DFT results

Experimentally, BaTiO3 (Amm2) has a highest zone-centre phonon of 532 cm⁻¹ (Raman scattering). With GGA-PBEsol, we obtain for orthorhombic perovskite BaTiO₃ (remark: without LO-TO splitting) an ω_max(Γ) of 518 1/cm.